Calculated properties

P-AuBr by r2SCAN+D3(BJ) → cell length a 4.196 Å, c 12.49 Å, density ρ 8.365 g/cm3, nearest-neighbor distance averaged over all atoms 2.473 Å, mean layer spacing 6.244 Å [experiment: a = 4.296, c = 12.146 Å (diffraction); AuBr (phase not stated): density = 7.9 g/cm³]
In in Fm-3m, (110) surface, 6.8 Å film by BLYP → vacuum work function 3.33 eV [experiment: In (tetragonal, I4/mmm): work function = 4.12 eV]